Computed values

rhombohedral Ba₄Al₆O₁₃ (space group R32, #155); DFT (r2SCAN); volume 16 Å³/atom
orthorhombic PrNiSn₃ (space group Cmmm, #65); DFT (r2SCAN); volume 24 Å³/atom
monoclinic ThZr₄Ti₂TcSe₁₆ (space group C2/m, #12); r2SCAN+rVV10; volume 25 Å³/atom
monoclinic TmLuCl₆ (space group C2/c, #15); DFT (r2SCAN); volume 31 Å³/atom
BeZnSi2As4 (space group I-4); hybrid DFT (HSE06); volume 20 Å³/atom
cubic Hf₇Ta₂C₄N₅ (space group Fm3̄m, #225); DFT (r2SCAN); volume 12 Å³/atom
CoMoN2 (space group P63/mmc); DFT (r2SCAN); volume 10 Å³/atom
Ag8Hg3RhSn4Te8Se8 (space group C2); r2SCAN+rVV10; volume 30 Å³/atom
tetragonal ordered Hf₀.₅Zr₀.₅OsIrAl (space group P4̄m2, #115); DFT (r2SCAN); volume 16 Å³/atom
alpha-SnO (space group P4/nmm); r2SCAN+rVV10; volume 17 Å³/atom [lab value: volume = 17.46 Å³/atom (diffraction)]
hexagonal Ba₅Ru₂O₉Cl₂ (space group P6₃/mmc, #194); r2SCAN+rVV10; volume 20 Å³/atom [lab value: volume = 20.60 Å³/atom (diffraction)]
Pb9Nb8S16F18 (space group P-3); DFT (r2SCAN); volume 19 Å³/atom
β-NaLiSO₄; DFT (r2SCAN); volume 12 Å³/atom [lab value: volume = 11.83 Å³/atom (296 K, diffraction)]
orthorhombic Pt₂W₃O₁₂ (space group Cmm2, #35); DFT (r2SCAN); volume 12 Å³/atom
tetragonal ordered NaIn₀.₅Ga₀.₅Ge₂N₄ (space group P4̄, #81); r2SCAN+rVV10; volume 12 Å³/atom
tetragonal ordered Mg₀.₈Cd₀.₂Te (space group I4̄, #82); HSE06+D3; volume 32 Å³/atom